Computed values

- Sn$_{2}$SiSe$_{3}$S (space group Cm), Cm order with 39% unlike pairs: MACE-MPA-0 (machine-learned potential) volume per atom 32.0 Å³/atom
- rhombohedral LaFeO3 (space group R-3c), +1% uniaxial strain along [11-20]: r2SCAN meta-GGA volume per atom 12.3 Å³/atom; vs experiment: unstrained LaFeO3 (Pnma): volume 12.11 Å³/atom (diffraction)
- Co$_{6}$InGa$_{3}$Al$_{2}$ (space group Cm): DFT (PBEsol) volume per atom 11.9 Å³/atom
- W$_{3}$Ir$_{2}$Ni (space group P4/mmm): MS-B86bl volume per atom 14.2 Å³/atom
- Fe$_{3}$Co$_{4}$Ni$_{3}$ (space group P3m1): MACE-MPA-0 (machine-learned potential) volume per atom 11.3 Å³/atom
- SiN2 (space group Pa-3), -2.4% uniaxial strain along [001]: r2SCAN meta-GGA volume per atom 7.2 Å³/atom
- GaAl$_{2}$As$_{3}$ (space group P3m1): PET-OMat-S (machine-learned potential) volume per atom 23.6 Å³/atom
- CrRh (space group Pmma): vdW-DF3-opt2 volume per atom 12.6 Å³/atom
- IrCr2SbO8 (space group Cmmm), -1.5% uniaxial strain along [001]: r2SCAN meta-GGA (remark: doubtful) volume per atom 10.5 Å³/atom
- Mg4Zn3O7 (space group R3m): MACE-MPA-0+D3(BJ) (machine-learned potential) volume per atom 9.6 Å³/atom
- MgCu2O3 (space group Pmmn): PET-MAD-S 1.6 (machine-learned potential) volume per atom 9.9 Å³/atom; vs experiment: volume 9.94 Å³/atom (diffraction)
- C$_{18}$H$_{14}$O$_{2}$Se$_{2}$ (space group P$\bar{1}$), +0.75% biaxial strain in the (010) plane: r2SCAN+D3(BJ) volume per atom 10.8 Å³/atom
- RuNi$_{3}$Ge$_{2}$Si$_{2}$ (space group Amm2), +2% uniaxial strain along [010]: DFT (PBEsol) volume per atom 12.5 Å³/atom
- In$_{3}$AlP$_{2}$Sb$_{2}$ (space group P3m1), -1% biaxial strain in the (10-10) plane: LAK volume per atom 29.8 Å³/atom
- TiCo$_{2}$IrSi$_{5}$ (space group P3m1): r2SCAN meta-GGA volume per atom 14.0 Å³/atom
- Mn1 O6 Sr2 W1 (space group P2₁/c): HSE06 hybrid DFT (remark: not the ground state) volume per atom 12.9 Å³/atom; vs experiment: volume 12.92 Å³/atom (diffraction)